DFT results

Q: What does HSEsol give for (NH4)3NaSn4F12 (P1)?
A: The volume is 12.0 Å³ per atom.

Task: estimate the r2SCAN+rVV10 result for KBa₅PtBi₂ (Immm, #71) (spin-unpolarized).
Answer: volume 40.3 Å³ per atom

Q: What does r2SCAN give for RaWS₄ (I4₁/acd, #142)?
A: The volume is 33.7 Å³ per atom.

Q: What does HSE06 give for La4RuW5O24 (P1)?
A: The volume is 15.2 Å³ per atom.

Task: estimate the r2SCAN result for Be₄ThO₆ (I4̄2m, #121).
Answer: volume 9.1 Å³ per atom

Q: What does PBEsol give for Ta₂NiOs₂Rh (Pmma, #51)?
A: The volume is 14.4 Å³ per atom.

Q: What does rev-vdW-DF2 give for WTeSe (C2/m, #12)?
A: The volume is 23.8 Å³ per atom.

Q: What does r2SCAN+rVV10 give for RaNbO₃ (Amm2, #38)?
A: The volume is 14.4 Å³ per atom.

Q: What does r2SCAN give for Mg₂TiSnO₆ (R3̄, #148)?
A: The volume is 10.8 Å³ per atom.

Task: estimate the r2SCAN result for Na₃CuO₂ (Ibam, #72).
Answer: volume 13.4 Å³ per atom

Task: estimate the r2SCAN result for MoOsB₂ (P6̄m2, #187).
Answer: volume 10.8 Å³ per atom

Task: estimate the r2SCAN result for LiPa3O8 (Pm-3m).
Answer: volume 12.6 Å³ per atom

Task: estimate the r2SCAN result for AgNiAlBr₆ (R3, #146).
Answer: volume 26.8 Å³ per atom

Task: estimate the rev-vdW-DF2 result for cubic germanium telluride.
Answer: volume 26.8 Å³ per atom
In experiments on GeTe (Fm-3m), the volume is 27.27 Å³/atom (diffraction).

Task: estimate the r2SCAN+U result for Ce7Cu2O16 (Fddd).
Answer: volume 13.1 Å³ per atom

Task: estimate the r2SCAN result for Ca₁₅Tc(O₂)₁₆ (I4/mmm, #139).
Answer: volume 12.0 Å³ per atom

Q: What does r2SCAN give for YAgO2 (R-3m)?
A: The volume is 16.5 Å³ per atom.

Q: What does r2SCAN+rVV10 give for K₃Bi₃HfS₈ (R3̄m, #166)?
A: The volume is 26.9 Å³ per atom.

Task: estimate the r2SCAN+rVV10 result for SrAlSbO (P63mc).
Answer: volume 23.3 Å³ per atom

Q: What does r2SCAN give for Pd7Sc2Nb12Mo8Se8S32 (R3m)?
A: The volume is 18.7 Å³ per atom.

Task: estimate the r2SCAN+rVV10 result for GaSnBi (I4mm).
Answer: volume 25.3 Å³ per atom

Task: estimate the PBEsol result for LaThB₄C₂ (R3̄m, #166).
Answer: volume 12.3 Å³ per atom

Q: What does r2SCANh give for Ag₁₃CuIn₇Ga₇O₂₈ (P3, #143)?
A: The volume is 13.2 Å³ per atom.

Q: What does r2SCAN give for CaSn₃Te₄ (I4̄3m, #217)?
A: The volume is 32.7 Å³ per atom.

Task: estimate the r2SCAN+rVV10 result for LaPt₆ (R3̄m, #166).
Answer: volume 18.4 Å³ per atom

Task: estimate the PBEsol result for Y₂Ni (P3m1, #156).
Answer: volume 23.4 Å³ per atom

Task: estimate the r2SCAN result for Ba₁₁As₄Se₅ (C2, #5).
Answer: volume 36.4 Å³ per atom

Q: What does r2SCAN+rVV10 give for Ag₅ScIn₄S₁₀ (I4̄2d, #122)?
A: The volume is 24.1 Å³ per atom.

Task: estimate the r2SCAN+rVV10 result for Li₂In₅As₃Te₄ (I4̄m2, #119).
Answer: volume 30.5 Å³ per atom

Q: What does r2SCAN give for Sr4Ni3O10 (I4/mmm)?
A: The volume is 11.7 Å³ per atom.

Task: estimate the r2SCAN+U result for schafarzikite-type NiSb₂O₄.
Answer: volume 15.1 Å³ per atom
Measurements on it find a volume of 14.79 Å³/atom (diffraction).

Task: estimate the r2SCAN result for TlSi₁₇Sb (P3m1, #156).
Answer: volume 21.9 Å³ per atom